Task: estimate the GFN1-xTB (tight binding) result for trigonal Nb<sub>2</sub>SSe<sub>3</sub> (P3m1, no. 156) (remark: without LO-TO splitting).
Answer: highest zone-center phonon frequency 317 cm-1

Q: What does r2SCAN+rVV10 give for cubic actinium hydride (AcH<sub>2</sub>) (Fm-3m, no. 225) (-0.75% uniaxial strain along [111])?
A: The density of states within about 0.2 eV of the Fermi level is 0.284 states/eV per atom, the mean Fermi velocity is 6.018 10⁵ m/s, the energy relative to the unstrained cell is 0.372 meV/atom and the uniaxial stress, positive in tension is -0.858 GPa.

Q: What does HSE06@PBE give for LuOI (P4/nmm) (-2% biaxial strain in the (001) plane)?
A: The computed band gap is 4.06 eV.

Q: What does PBE+D3(BJ) give for monoclinic InSe (C2/m, no. 12)?
A: The lattice constant a is 11.89 Å, the lattice constant b is 4.141 Å, the lattice constant c is 4.504 Å, the density is 6.210 g/cm³, the mean distance to the nearest neighbour is 2.689 Å and the β of the conventional cell is 110.8 °.
Experiment gives InSe (phase not stated) a density of 5.55 g/cm³.

Q: What does HSE06@PBE give for Ba3SrNb2O9 (P63/mmc) (+1.5% uniaxial strain along [1-100])?
A: The computed smallest direct gap is 5.309 eV.

Task: estimate the DFT-LDA result for Si4GeSn3 (P2) (+1.5% shear strain between [001] and [010]) (remark: doubtful: the gap is so narrow that the bands may be crossed or inverted).
Answer: computed smallest direct gap 0.053 eV

Task: estimate the DFT (PBEsol) result for In3Ga2P3As2 (R3m) (at 3 GPa).
Answer: volume 23.3 Å³/atom

Q: What does DFT (PBEsol) give for rhombohedral Ba<sub>2</sub>PCl (R-3m, no. 166) (+3% biaxial strain in the (10-10) plane, other dimensions held) (remark: without LO-TO splitting)?
A: The highest zone-center phonon frequency is 215 cm-1.

Q: What does DFT (PBE) give for CaMgH4 (P21/m) (-0.75% biaxial strain in the (010) plane)?
A: The energy relative to the unstrained cell is 0.372 meV/atom and the mean in-plane stress, positive in tension is -0.565 GPa.

Task: estimate the SevenNet-l3i5 (machine-learned potential) result for rhombohedral bismuth lead tin oxide (Bi<sub>2</sub>PbSnO<sub>6</sub>) (R-3, no. 148).
Answer: lowest optical phonon at the zone centre (negative if imaginary) 56.60 cm⁻¹

Task: estimate the DFT (PBE) result for MgCdZnO3 (Imm2) (+3% uniaxial strain along [100], other dimensions held).
Answer: mean distance to the nearest neighbour 2.058 Å, shortest distance from O to its first shell of neighbours 2.012 Å and longest distance from O to its first shell of neighbours 2.241 Å

Q: What does WC give for B3 AlP (-0.8% biaxial strain in the (111) plane)?
A: The hole mass (harmonic mean over directions) is 0.344 m_e.

Task: estimate the DFT (PBE) result for orthorhombic Al<sub>2</sub>SeS (Pmn2<sub>1</sub>, no. 31).
Answer: static dielectric constant 9.4

Task: estimate the r2SCAN meta-GGA result for ScInN2 (P4/mmm).
Answer: volume 12.0 Å³/atom

Task: estimate the MACE-MPA-0 (machine-learned potential) result for CaCr2PAs (I4mm) (remark: doubtful: it relaxed to a cell whose proportions differ from the given one's by over 8%).
Answer: lowest optical phonon at the zone centre (negative if imaginary) 35.24 cm⁻¹

Q: What does DFT (PBE) give for a nanosheet of niobium sulfide (NbS<sub>2</sub>) (on the lattice of VS2)?
A: The lowest optical phonon at the zone centre (negative if imaginary) is 221.9 cm⁻¹.

Q: What does DFT (PBEsol) give for FeB-type HfSi (+2.4% biaxial strain in the (100) plane)?
A: The longest distance from Si to its first shell of neighbours is 2.867 Å and the strain normal to the (100) plane is -1.921 %.

Task: estimate the PET-MAD-S 1.6 (machine-learned potential) result for cubic cesium potassium platinum fluoride (CsKPtF<sub>6</sub>) (F-43m, no. 216) (+3% uniaxial strain along [111]).
Answer: energy relative to the unstrained cell 0.924 meV/atom and uniaxial stress, positive in tension 0.444 GPa

Q: What does DFT (PBEsol) give for monoclinic titanium hafnium molybdenum carbide (Ti<sub>2</sub>HfMoC<sub>4</sub>) (C2/m, no. 12) (-2.4% uniaxial strain along [010])?
A: The computed band gap is 0.00 eV.

Q: What does PW91 give for trigonal tin silicide (Sn<sub>5</sub>Si<sub>3</sub>) (P3m1, no. 156)?
A: The density of states within about 0.2 eV of the Fermi level is 0.135 states/eV per atom.

Task: estimate the PET-OMat-S (machine-learned potential) result for InBNAs (R3m).
Answer: volume 15.3 Å³/atom

Q: What does DFT (PBE) give for monoclinic cadmium zinc oxide (CdZn<sub>3</sub>O<sub>4</sub>) (Pm, no. 6) (+1.5% biaxial strain in the (001) plane)?
A: The volume is 13.6 Å³/atom.

Q: What does DFT (PBEsol) give for AgAuRe2O8 (I-4)?
A: The volume is 13.6 Å³/atom.

Task: estimate the DFT (PBE) result for rhombohedral lithium strontium niobium oxide (LiSr<sub>3</sub>NbO<sub>6</sub>) (R-3c, no. 167).
Answer: bulk modulus 91 GPa

Task: estimate the PET-OMat-S (machine-learned potential) result for tetragonal intermetallic CrCuInAl (P4mm, no. 99) (remark: not the ground state).
Answer: lowest optical phonon at the zone centre (negative if imaginary) 103.4 cm⁻¹

Task: estimate the DFT (PBEsol) result for InAlAsSb (Pm).
Answer: volume 28.6 Å³/atom

Task: estimate the DFT-LDA result for cubic ZrSiO<sub>4</sub> (F-43m, no. 216).
Answer: volume 22.8 Å³/atom
Experimentally, ZrSiO4 (I41/amd) has a volume of 10.97 Å³/atom (diffraction).

Q: What does DFT (PBE) give for MnFeGa2F10 (C2/m) (-1.5% biaxial strain in the (001) plane)?
A: The lattice constant a is 9.916 Å, the lattice constant b is 3.731 Å, the lattice constant c is 10.22 Å, the density is 3.930 g/cm³, the mean distance to the nearest neighbour is 1.910 Å and the shortest distance from Fe to its first shell of neighbours is 1.922 Å.

Q: What does DFT (PBE) give for monoclinic SnSi<sub>4</sub>C<sub>2</sub>Ge<sub>3</sub> (Cm, no. 8) (+2% uniaxial strain along [001], other dimensions held)?
A: The density of states within about 0.2 eV of the Fermi level is 0.128 states/eV per atom, the energy relative to the unstrained cell is 4.634 meV/atom and the uniaxial stress, positive in tension is 4.271 GPa.

Q: What does DFT (PBEsol) give for a nanosheet of indium gallium telluride (In<sub>5</sub>GaTe<sub>6</sub>)?
A: The computed band gap is 1.52 eV.

Q: What does revPBE+D3(BJ)+SOC give for hexagonal intermetallic AgAl (P-6m2, no. 187) (+0.8% biaxial strain in the (0001) plane)?
A: The density of states within about 0.2 eV of the Fermi level is 0.239 states/eV per atom and the mean Fermi velocity is 9.686 10⁵ m/s.

Task: estimate the DFT (PBE) result for O3-NaScO<sub>2</sub> (R-3m, no. 166).
Answer: volume 12.0 Å³/atom
Measurements on NaScO2 (R-3m) find a volume of 11.77 Å³/atom (diffraction).